DFT-PBE gives zinc-blende GaP a shear modulus (VRH average) of 51.23 GPa, a Hill-averaged Young's modulus of 125.2 GPa, a C11 of 123.5 GPa, a C12 of 50.95 GPa and a C44 of 64.53 GPa. Measurements on GaP (F-43m) find a shear modulus of 56.5 GPa, a Young's modulus of 140 GPa, a C11 of 141.2 GPa (single crystal, 300 K), a C12 of 62.03 GPa (zinc blende, 300 K) and a C44 of 71.6 GPa (cubic, single crystal, 298 K).
DFT-PBE gives vacancy-ordered double perovskite Rb2HfCl6 [Fm-3m] a shear modulus (VRH average) of 5.07 GPa, a Hill-averaged Young's modulus of 13.00 GPa, a C11 of 15.35 GPa, a C12 of 7.23 GPa and a C44 of 5.89 GPa.
DFT-PBEsol predicts that Y2AlN3 (yttrium aluminum nitride) [P63mc] has a shear modulus (VRH average) of 37.23 GPa, a Hill-averaged Young's modulus of 102.0 GPa, a C11 of 180.0 GPa, a C12 of 110.4 GPa and a C13 of 113.2 GPa.
AM05 predicts that tiemannite (HgSe) has a shear modulus (VRH average) of 15.15 GPa, a Hill-averaged Young's modulus of 41.13 GPa, a C11 of 58.77 GPa, a C12 of 42.85 GPa, a C44 of 23.27 GPa and a Voigt-Reuss-Hill Poisson ratio ν_VRH of 0.358. Experimentally, HgSe (F-43m) has a shear modulus of 14.8 GPa (isotropic average of measured elastic constants), a C11 of 59.5 GPa (300 K, 10 MHz ultrasonic pulse-echo), a C12 of 51 GPa (single crystal), a C44 of 23.07 GPa (0 K, 10 MHz ultrasonic pulse-echo) and a Poisson's ratio of 0.361 (isotropic average of measured elastic constants).
PET-OMat-S (machine-learned potential) predicts that Zr5SiN8 [I-4] has a shear modulus (VRH average) of 31.35 GPa, a Hill-averaged Young's modulus of 85.94 GPa, a C11 of 147.7 GPa, a C12 of 131.7 GPa, a C13 of 62.53 GPa and a C33 of 190.4 GPa.
DFT-PBEsol predicts that CaMgS2 (calcium magnesium sulfide) [R-3m] (lattice parameters set to SrMgS2 values) has a shear modulus (VRH average) of 32.35 GPa, a Hill-averaged Young's modulus of 78.62 GPa, a C11 of 90.90 GPa, a C12 of 26.48 GPa and a C13 of 20.24 GPa.
PET-OMat-S (machine-learned potential) predicts that MgPb2SSe2 [P-3m1] has a shear modulus (VRH average) of 25.98 GPa, a Hill-averaged Young's modulus of 66.71 GPa, a C11 of 78.64 GPa, a C12 of 31.00 GPa, a C13 of 40.39 GPa and a C33 of 83.39 GPa.
PBE+D4 predicts that GaAlAsSb [R3m] (remark: doubtful) has a shear modulus (VRH average) of 32.10 GPa, a Hill-averaged Young's modulus of 81.44 GPa, a C11 of 104.3 GPa, a C12 of 39.23 GPa, a C13 of 30.49 GPa and a C33 of 119.0 GPa.
PET-OMat-S (machine-learned potential) predicts that HfTi6C7 [R-3m] has a shear modulus (VRH average) of 160.6 GPa, a Hill-averaged Young's modulus of 393.6 GPa, a C11 of 450.9 GPa, a C12 of 133.5 GPa, a C13 of 135.8 GPa and a C33 of 437.6 GPa.
MACE-MPA-0 (machine-learned potential) predicts that RuAl2B6 [R-3m] has a shear modulus (VRH average) of 48.95 GPa, a Hill-averaged Young's modulus of 137.3 GPa, a C11 of 434.9 GPa, a C12 of 241.3 GPa, a C13 of 161.6 GPa and a C33 of 250.9 GPa.
DFT-PBE predicts that SrHCl [P63/mmc] has a shear modulus (VRH average) of 23.51 GPa, a Hill-averaged Young's modulus of 57.37 GPa, a C11 of 73.76 GPa, a C12 of 22.47 GPa and a C13 of 18.75 GPa.
PET-OMat-S (machine-learned potential) predicts that TiSiC2 [R3m] has a shear modulus (VRH average) of 68.49 GPa, a Hill-averaged Young's modulus of 181.4 GPa, a C11 of 316.2 GPa, a C12 of 100.8 GPa, a C13 of 92.32 GPa and a C33 of 347.2 GPa.
DFT-PBE predicts that CaTa2O6 (calcium tantalum oxide) [Fm-3m] has a shear modulus (VRH average) of 108.0 GPa, a Hill-averaged Young's modulus of 275.1 GPa, a C11 of 460.5 GPa, a C12 of 73.49 GPa and a C44 of 71.55 GPa.
MACE-MPA-0 (machine-learned potential) predicts that Ba2O3 (barium oxide) [I41md] has a shear modulus (VRH average) of 16.77 GPa, a Hill-averaged Young's modulus of 45.84 GPa, a C11 of 90.36 GPa, a C12 of 22.82 GPa, a C13 of 51.26 GPa and a C33 of 95.05 GPa.
r2SCAN+rVV10 gives ZnO (zinc oxide) [P42/mnm] a shear modulus (VRH average) of 32.57 GPa, a Hill-averaged Young's modulus of 90.69 GPa, an energy difference ΔE with respect to the zincblende phase of 29.53 meV atom⁻¹, a Voigt-Reuss-Hill Poisson ratio ν_VRH of 0.392 and a longitudinal acoustic velocity (polycrystalline average) of 5.764 km s⁻¹. Experimentally, ZnO (P63mc) has a shear modulus of 45.6 GPa (polycrystal, 298 K, density 5700 kg/m3, read from graph) and a longitudinal speed of sound of 5.96 km/s (Voigt-Reuss-Hill average of measured elastic constants). Experimentally, ZnO (hexagonal, P63mc) has a Poisson's ratio of 0.358 (293 K, polycrystal average from single-crystal data). Experimentally, ZnO (wurtzite, P63mc) has a Young's modulus of 124 GPa (Voigt average from measured single-crystal stiffnesses).
DFT-r2SCAN gives CaTiO3 (calcium titanium oxide) [Pm-3m] (lattice parameters set to SrTiO3 values) a shear modulus (VRH average) of 104.2 GPa, a Hill-averaged Young's modulus of 257.3 GPa, a C11 of 307.7 GPa, a C12 of 88.70 GPa and a C44 of 100.8 GPa. In the lab, unstrained CaTiO3 (perovskite, Pnma) shows a shear modulus of 104 GPa.
DFT-PBE predicts that PbGe2S3 [P-3m1] has a shear modulus (VRH average) of 40.61 GPa, a Hill-averaged Young's modulus of 99.02 GPa, a C11 of 107.4 GPa, a C12 of 24.22 GPa, a C13 of 41.24 GPa and a C33 of 101.3 GPa.
MACE-MPA-0 (machine-learned potential) gives RuCoAl2 [Fm-3m] a shear modulus (VRH average) of 124.3 GPa, a Hill-averaged Young's modulus of 309.6 GPa, a C11 of 351.0 GPa, a C12 of 128.3 GPa, a C44 of 133.8 GPa and a Voigt-Reuss-Hill Poisson ratio ν_VRH of 0.245.
SevenNet-l3i5 (machine-learned potential) predicts that Ca3Ag2 [P4/mbm] has a shear modulus (VRH average) of 12.36 GPa, a Hill-averaged Young's modulus of 32.93 GPa, a C11 of 47.74 GPa, a C12 of 25.15 GPa, a C13 of 28.28 GPa and a C33 of 37.37 GPa.
MACE-MPA-0 (machine-learned potential) gives La4Zr3O12 (lanthanum zirconium oxide) [R-3] a shear modulus (VRH average) of 66.93 GPa, a Hill-averaged Young's modulus of 172.5 GPa, a C11 of 277.8 GPa, a C12 of 132.6 GPa, a C13 of 86.67 GPa and a C33 of 145.1 GPa.
PET-OMat-S (machine-learned potential) predicts that Cd2SeTe [P-4m2] has a shear modulus (VRH average) of 14.18 GPa, a Hill-averaged Young's modulus of 38.00 GPa, a C11 of 63.56 GPa, a C12 of 21.93 GPa, a C13 of 33.74 GPa and a C33 of 50.17 GPa.
PET-OMAD-S (machine-learned potential) gives ordered Ta0.5Nb0.5C [P-6] a shear modulus (VRH average) of 121.2 GPa, a Hill-averaged Young's modulus of 315.8 GPa, a C11 of 397.5 GPa, a C12 of 216.0 GPa, a C13 of 148.0 GPa and a C33 of 590.1 GPa.
GFN1-xTB (tight binding) predicts that rock-salt VC [Fm-3m] has a shear modulus (VRH average) of 115.4 GPa, a Hill-averaged Young's modulus of 293.6 GPa, a C11 of 410.6 GPa, a C12 of 116.6 GPa, a C44 of 98.14 GPa and a Voigt-Reuss-Hill Poisson ratio ν_VRH of 0.272. Measurements on it find a shear modulus of 157 GPa (298 K), a Young's modulus of 422 GPa and a Poisson's ratio of 0.22 (cubic).
PW91 predicts that Al4SbAs3 [P-43m] has a shear modulus (VRH average) of 36.74 GPa, a Hill-averaged Young's modulus of 92.14 GPa, a C11 of 96.58 GPa, a C12 of 45.41 GPa and a C44 of 46.81 GPa.
DFT-r2SCAN gives Ag2InGaTe4 [I-4] a shear modulus (VRH average) of 15.78 GPa, a Hill-averaged Young's modulus of 42.27 GPa, a C11 of 57.38 GPa, a C12 of 36.55 GPa and a C13 of 37.62 GPa.
MACE-MPA-0 (machine-learned potential) predicts that InPbO2 (indium lead oxide) [P4/mmm] has a shear modulus (VRH average) of 29.76 GPa, a Hill-averaged Young's modulus of 78.12 GPa, a C11 of 101.3 GPa, a C12 of 54.91 GPa, a C13 of 45.93 GPa and a C33 of 129.8 GPa.
Stillinger-Weber (force field) gives Hg3S2Se [P3m1] a shear modulus (VRH average) of 22.19 GPa, a Hill-averaged Young's modulus of 59.50 GPa, a C11 of 94.98 GPa, a C12 of 47.93 GPa, a C13 of 44.20 GPa and a C33 of 97.87 GPa.
PET-OMat-S (machine-learned potential) predicts that wurtzite CdSe [P63mc] has a shear modulus (VRH average) of 15.83 GPa, a Hill-averaged Young's modulus of 42.53 GPa, a C11 of 67.70 GPa, a C12 of 37.60 GPa, a C13 of 30.32 GPa and a C33 of 74.53 GPa. In the lab, it shows a shear modulus of 15.3 GPa, a Young's modulus of 50 GPa, a C11 of 74.9 GPa (single crystal, 298 K), a C12 of 45.2 GPa (hexagonal, point group 6mm, single crystal), a C13 of 38.9 GPa (hexagonal, single crystal, 298 K) and a C33 of 83.6 GPa (hexagonal).
PET-OMat-S+D3(BJ) (machine-learned potential) gives TiSnS3Se [P3m1] a shear modulus (VRH average) of 23.83 GPa, a Hill-averaged Young's modulus of 59.46 GPa, a C11 of 126.3 GPa, a C12 of 38.69 GPa, a C13 of 14.13 GPa and a C33 of 37.21 GPa.
SevenNet-l3i5 (machine-learned potential) gives Tl2SbBi [P-4m2] a shear modulus (VRH average) of 4.12 GPa, a Hill-averaged Young's modulus of 11.72 GPa, a C11 of 29.13 GPa, a C12 of 21.92 GPa, a C13 of 23.76 GPa and a C33 of 31.44 GPa.
MACE-MPA-0 (machine-learned potential) gives Sc2O2Se [I4/mmm] a shear modulus (VRH average) of 30.02 GPa, a Hill-averaged Young's modulus of 80.58 GPa, a C11 of 213.2 GPa, a C12 of 47.02 GPa, a C13 of 29.45 GPa and a C33 of 144.8 GPa.
DFT-PBE predicts that CdZnO2 [Cmmm] has a shear modulus (VRH average) of 23.27 GPa, a Hill-averaged Young's modulus of 64.81 GPa, a Voigt-Reuss-Hill Poisson ratio ν_VRH of 0.393, a longitudinal acoustic velocity (polycrystalline average) of 4.806 km s⁻¹, a transverse wave speed cT in a polycrystalline solid of 2.021 km s⁻¹ and a Debye temperature from elastic wave velocities of 274.2 K.